{"compound": "Zr5Cu3", "space_group": "P4/mmm", "method": "EAM (force field)", "bulk modulus K [GPa]": 97}
{"compound": "orthorhombic MgCu₃", "space_group": "Pmmn, No. 59", "method": "LAK", "calculated VBM–CBM gap [eV]": 0.00}
{"compound": "Pt4Ni3Sn", "space_group": "I4/mmm", "system": "spins ferromagnetic", "method": "GGA-PBEsol", "a-axis length [Å]": 3.894, "c lattice constant [Å]": 14.63, "D_calc [g cm⁻³]": 16.10, "mean nearest-neighbour distance [Å]": 2.627}
{"compound": "Heusler TiCo₂Al", "method": "GGA-PBEsol", "magnetization M [μB per atom]": 0.24, "lab value": "saturation moment per atom 0.185 μB"}
{"compound": "cubic MnNi₂Li", "space_group": "Fm3̄m, No. 225", "method": "GGA-PBEsol", "E_form [eV per atom]": 0.03}
{"compound": "trigonal ErAlSi₂", "space_group": "P3̄m1, No. 164", "method": "PET-OMat-S (machine-learned potential)", "elastic stiffness coefficient c44 [GPa]": 51.80, "polycrystalline Poisson's ratio ν (Hill average)": 0.293, "longitudinal acoustic velocity (polycrystalline average) [km/s]": 4.979, "v_t (polycrystal) [km/s]": 2.693, "θ_D from the mean sound velocity [K]": 333.3}
{"compound": "triclinic Mg₂Ge₂SbPAs₂", "space_group": "P1, No. 1", "method": "SevenNet-0 (machine-learned potential)", "cell volume per atom [A^3/atom]": 26.1}
{"compound": "YZn2Al", "space_group": "P63/mmc", "system": "on the lattice of YPd2Al", "method": "r²SCAN", "electronic density of states near the Fermi level (within about 0.2 eV) [states/eV per atom]": 0.202, "shear modulus (VRH average) [GPa]": 48.35, "Young's modulus (Voigt–Reuss–Hill average) [GPa]": 120.8, "elastic stiffness coefficient c11 [GPa]": 152.2, "elastic stiffness coefficient c12 [GPa]": 61.43, "elastic stiffness coefficient c13 [GPa]": 52.64}
{"compound": "MnCoSi", "space_group": "P-62m", "method": "MACE-MPA-0 (machine-learned potential)", "frequency of the lowest Γ-point optical mode (negative values denote imaginary frequencies) [cm-1]": 139.0}
{"compound": "orthorhombic IrCr₂BiO₈", "space_group": "Cmmm, No. 65", "method": "MVS", "remark": "doubtful", "magnetization M [μB per atom]": 0.33}
{"compound": "tetragonal Gd₃S₂F₄", "space_group": "I4/mmm, No. 139", "method": "HSEsol", "calculated VBM–CBM gap [eV]": 0.00}
{"compound": "tetragonal Os₄Rh₅", "space_group": "I4/mmm, No. 139", "method": "GGA-PBEsol", "elastic stiffness coefficient c33 [GPa]": 561.8, "elastic stiffness coefficient c44 [GPa]": 263.2, "polycrystalline Poisson's ratio ν (Hill average)": 0.243, "longitudinal acoustic velocity (polycrystalline average) [km/s]": 6.059, "v_t (polycrystal) [km/s]": 3.529, "θ_D from the mean sound velocity [K]": 487.1}